* magnesium chromate [I-4]: r2SCAN0 calculated direct band gap 5.64 eV, ρ 1.73 g/cm3, signed distance to the hull of all other phases (positive above) 240 meV/atom
* Gd2O2Se2V [R-3m]: DFT-HSE06 calculated direct band gap 2.69 eV, calculated Eg^SOC 2.44 eV
* plutonyl sulfate [P-1]: DFT-HSE06 calculated direct band gap 3.48 eV
* Br2Ca2ClFILi [P1]: DFT-HSE06 calculated direct band gap 5.69 eV
* MgS2V [R-3m]: DFT-HSE06 calculated direct band gap 2.96 eV
* Bi2MgPtO6 [P21/c]: DFT-HSE06 calculated direct band gap 3.00 eV, ρ 9.68 g/cm3, signed distance to the hull of all other phases (positive above) 33 meV/atom
* alpha-AgVO3 [C2/c]: DFT-HSE06 calculated direct band gap 3.36 eV, calculated Eg^SOC 3.09 eV
* barium magnesium orthosilicate [P6_3]: DFT-HSE06 calculated direct band gap 5.90 eV
* O16Sn2Ti3W2 [Aea2]: r2SCAN+rVV10 calculated direct band gap 2.21 eV
* DyNaO2 [R-3m]: DFT-HSE06 (remark: 4f levels left out) calculated direct band gap 5.96 eV
* BiCdO2I [P4mm]: DFT-HSE06 calculated direct band gap 3.03 eV [expt.: BiCdO2I (alloy, I4/mmm): band gap 2.52 eV (nanostructure, optical absorption edge)]
* K16Mo7O29 [Pm]: DFT-HSE06 calculated direct band gap 2.41 eV
* Li2ZnGaAlS5 [C2]: HSEsol calculated direct band gap 4.08 eV, ρ 2.88 g/cm3, signed distance to the hull of all other phases (positive above) 15 meV/atom
* Ga2GeTe [I-42d]: HSE06+D3 calculated direct band gap 1.27 eV, calculated Eg^SOC 1.09 eV, ρ 5.51 g/cm3, signed distance to the hull of all other phases (positive above) -8 meV/atom
* BaGeP2 [I-42d]: HSE06+D3 calculated direct band gap 1.14 eV, calculated Eg^SOC 1.07 eV, ρ 4.63 g/cm3, signed distance to the hull of all other phases (positive above) 60 meV/atom
* MoO7V2 [Pa-3]: r2SCAN+U calculated direct band gap 0.71 eV
* Ag4S8Ti3 [P3m1]: DFT-HSE06 calculated direct band gap 0.40 eV
* copper aluminum ditelluride [Pna2_1]: DFT-HSE06 calculated direct band gap 2.28 eV [expt.: CuAlTe2 (I-42d): band gap 2.06 eV]
* NO5SiTm2Y [Cc]: DFT-HSE06 (remark: 4f levels left out) calculated direct band gap 5.65 eV, calculated Eg^SOC 5.57 eV
* AlCl18InLuTl3 [P2_12_12]: DFT-HSE06 calculated direct band gap 2.55 eV, calculated Eg^SOC 2.49 eV
* Ca3P2 [R-3c]: DFT-HSE06 calculated direct band gap 2.19 eV
* sinhalite (AlBMgO4): DFT-HSE06 calculated direct band gap 8.46 eV
* thallium(I) orthovanadate [I-43m]: DFT (LDA) calculated direct band gap 2.69 eV, calculated Eg^SOC 1.81 eV
* CsN3O3Pa2Th [C2/m]: DFT-HSE06 calculated direct band gap 2.76 eV
* tantalum pentoxide [Pmmn]: DFT-HSE06 calculated direct band gap 4.52 eV, calculated Eg^SOC 3.85 eV [expt.: Ta2O5 (Amm2): band gap 4.0 eV (powder, diffuse reflectance); Ta2O5 (phase not stated): band gap 4.2 eV (300 K)]
* Li3BaCaPN4 [P21]: PBE0 calculated direct band gap 3.89 eV, ρ 3.62 g/cm3, signed distance to the hull of all other phases (positive above) 6 meV/atom
* barium aluminate [P6_322]: DFT-HSE06 calculated direct band gap 5.77 eV, calculated Eg^SOC 5.61 eV [expt.: BaAl2O4 (P63): band gap 5.8 eV (approximate)]
* tin monosulfide [P2_13]: DFT-r2SCAN calculated direct band gap 2.00 eV [expt.: SnS (orthorhombic, Pnma): smallest direct gap 1.3 eV]
* Ag3TaS4 [P-43m]: DFT-HSE06 calculated direct band gap 3.38 eV, ρ 4.51 g/cm3
* Ba2IrO4 [C2]: DFT-r2SCAN calculated direct band gap 0.22 eV [expt.: Ba2IrO4 (I4/mmm): band gap 0.11 eV (film, 295 K, optical absorption edge)]
* CdHAsTeO6 [P21]: vdW-DF-cx calculated direct band gap 3.11 eV
* F3HgTl [Pnma]: DFT-HSE06 calculated direct band gap 3.82 eV, ρ 8.33 g/cm3, signed distance to the hull of all other phases (positive above) 25 meV/atom